DFT results

* C3 Hf2 Ti1 (space group I4/mmm, No. 139): DFT (PBEsol) stiffness matrix element C33 540.5 GPa, stiffness matrix element C44 166.8 GPa, ħω_p (directional average) 3.173 eV, ωp (basal plane) 3.122 eV, intraband plasma frequency ωp (E ∥ c) 3.272 eV, direction-averaged resistivity scaling figure of merit (ρ0λ) 29.79 10⁻¹⁶ Ω m²
* ordered GaSb0.75P0.25 (space group P-43m, No. 215), -1.5% uniaxial strain parallel to [111]: r2SCAN meta-GGA lattice parameter a 5.944 Å, mass density 5.340 g/cc, average distance from each atom to its closest neighbor 2.497 Å, minimum first-shell coordination distance d_min of Sb 2.611 Å, longest center-to-vertex distance in the Sb coordination polyhedron 2.630 Å, average lateral strain 0.289 %
* Br3 Ca1 Cl3 Mg1 Tl2 (space group P1, No. 1): GW (G0W0@PBEsol) (remark: doubtful: the cells may differ in a second way, such as a distortion that only some of them made, so their differences needn't come from the stated change) calculated electronic band gap 5.19 eV
* Ag1 Zn5 (space group P-62m, No. 189): HSE06 hybrid DFT calculated electronic band gap 0.00 eV
* orthorhombic NiSi (space group Pnma, No. 62), (100) biaxial strain, ε = +2%: PET-OMAD-S (machine-learned potential) (remark: without LO-TO splitting) highest optical phonon frequency at Γ 395 cm^-1; vs measured: NiSi (Pnma): highest zone-centre phonon 398 cm⁻¹ (film, Raman scattering at room temperature)
* As1 Bi1 Ca2 Mg1 (space group Cmc2_1, No. 36): PET-OMAD-S (machine-learned potential) (remark: without LO-TO splitting) highest optical phonon frequency at Γ 277 cm^-1
* Ca4 In1 (space group I4/m, No. 87): HSE06 hybrid DFT lowest optical-branch frequency at the BZ center (negative for an imaginary mode) 88.83 cm^-1
* ordered Cd0.5Zn0.5S0.75Se0.25 (space group Pm, No. 6): DFT (PBEsol) bulk elastic modulus 65 GPa